Simulation summary

Compound	Space group	System	Theory	Remark	Result	measured
SbInF6	R-3	-	HSE	doubtful: it relaxed to a cell whose proportions differ from the given one's by over 8%	volume 18.9 Å³ per atom	-
wolframite InTaO4	-	+2% (010) biaxial strain, out-of-plane dimension fixed	HSE	-	onset of strong absorption (10 per μm) 5.428 eV; reflectance at 589 nm 12.39 %; refractive index at 589 nm 2.087; extinction coefficient at 589 nm 0.000; refractive index at 193 nm 3.023; extinction coefficient at 193 nm 1.057	-
Na4Cd4P2BiSb	Pm	-	PET-MAD-S 1.6 (machine-learned potential)	-	volume 25.0 Å³ per atom	-
Mg3BN3	P4/mmm	-	GGA-PBEsol	-	bulk modulus 121 GPa	-
HfTiCSi	Pm	+3% (100) biaxial strain, out-of-plane dimension fixed	r²SCAN	-	mean distance to the nearest neighbour 2.260 Å; shortest distance from Ti to its first shell of neighbours 2.183 Å; longest distance from Ti to its first shell of neighbours 2.424 Å	-
In2O2Te	I4/mmm	-	LDA	-	theoretical band gap 0.00 eV	-
ordered AlP0.2As0.6Sb0.2	Imm2	-	r²SCAN	-	formation energy -0.55 eV per atom	-
C4H12Br6O4Ta2	P-1	-	HSE06+D3(BJ)	-	volume 14.5 Å³ per atom	volume = 14.38 Å³/atom (100 K, diffraction)
WCo4Al3	I4/mmm	-	PET-OMat-S (machine-learned potential)	-	volume 12.3 Å³ per atom	-
MgCd2Te3	Cm	Cm-ordered	HSE	-	formation energy -0.73 eV per atom	-
Pd3Pt	P6_3/mmc	-	GGA-PBEsol	-	volume 14.7 Å³ per atom	-
Sn6H18F2N2Pd	C2/m	-	r²SCAN+rVV10+SOC	doubtful	hole mass (harmonic mean over directions) 5.691 m_e	-
Ti3MoC4	I4/mmm	-	GGA-PBEsol	without LO-TO splitting	highest zone-center phonon 660 cm⁻¹	-
SnSb2Te4	R-3m	at a pressure of 1.5 GPa	r²SCAN+rVV10	-	change in volume -3.848 %	-
tetragonal CHN	-	at a pressure of 4 GPa	HSE06+D3	-	change in volume -25.84 %	-
Pd7Sn3	C2/m	+1% biaxial strain in the (001) plane	r²SCAN	-	volume 16.6 Å³ per atom	-
LaAg2AlPb	I4mm	I4mm ordered phase, 50% dissimilar pairs	N12	doubtful: it includes the strain energy of another functional's geometry	formation energy -0.29 eV per atom	-
SrNiPdInSi	Pma2	-	MACE-MPA-0 (machine-learned potential)	without LO-TO splitting	highest zone-center phonon 281 cm⁻¹	-
ordered RhIn0.2Al0.8	P4/mmm	-	GGA-PBEsol	without LO-TO splitting	highest zone-center phonon 403 cm⁻¹	-
PtCo3Ga4	R3	antiferromagnetic order between adjacent (0001) planes	HSE	-	theoretical band gap 0.34 eV	-
LiCuSnTe3	P2_1/m	-	vdW-DF2	doubtful: it includes the strain energy of another functional's geometry	formation energy -0.18 eV per atom	-
Ni2AgCu2Al5	C2/m	-2.4% biaxial strain parallel to (010)	r²SCAN	doubtful	energy relative to the unstrained cell 14.03 meV/atom	-
AlAu3O6	C2/m	-	PET-OMAD-S (machine-learned potential)	-	volume 12.1 Å³ per atom	-
AgAlS2	Pna2_1	-	optB88-vdW	-	electron effective mass 0.22 electron masses	-
CrBi3Se6S2	C2/m	on the lattice of CrSb3Se6S2	mBEEF	-	magnetic moment 0.17 μB per atom	-
MgMn6Se5Te2	R3m	lattice parameters set to MgZn6Se5Te2 values	r²SCAN	-	density of states within about 0.4 eV of the Fermi level 0.183 states/eV per atom; spin polarisation near the Fermi level -79.69 %; largest spin moment on one atom 4.455 μB	-
AuCuS	Cmcm	-	PBE0	-	volume 19.3 Å³ per atom	-
CH4N2Se	Pmc2_1	-	HSE06+D3	-	theoretical band gap 4.03 eV	-
Hf2NbS5Te	P3m1	-	r²SCAN	doubtful: it includes the strain energy of another functional's geometry	formation energy -1.42 eV per atom	-
Mg4SnS3Te2	R3m	-	optB88-vdW	doubtful: it includes the strain energy of another functional's geometry	formation energy -1.14 eV per atom	-
Hf2ZrCo3	P4/mmm	-	GGA-PBEsol	-	elastic constant C44 48.88 GPa; Poisson's ratio (Hill average) 0.370; longitudinal speed of sound in a polycrystal 4.324 km/s; transverse speed of sound in a polycrystal 1.967 km/s; elastic Debye temperature 266.3 K	-
TaIrCoCu	F-43m	-	MACE-MPA-0 (machine-learned potential)	-	formation energy -0.23 eV per atom	-